{"formula": "HfCoSi₂", "sg": "Cmcm, no. 63", "xc": "AM05", "remark": "doubtful: it includes the strain energy of another functional's geometry", "E_form [eV per atom]": -0.75}
{"formula": "inverse Heusler Fe₂CoGe", "xc": "DFT (r2SCAN)", "remark": "doubtful: it includes the strain energy of another functional's geometry", "E_form [eV per atom]": -0.09}
{"formula": "K₂S₃", "sg": "Cmc2₁, no. 36", "experiment": "formation enthalpy = -467.3 kJ/mol (powder, 298.15 K, National Bureau of Standards selected value from evaluated thermochemical measurements)", "xc": "DFT (PBEsol)", "E_form [eV per atom]": -0.84}
{"formula": "Y₆PbGeC₂", "sg": "Fm-3m, no. 225", "xc": "mBEEF", "E_form [eV per atom]": -0.69}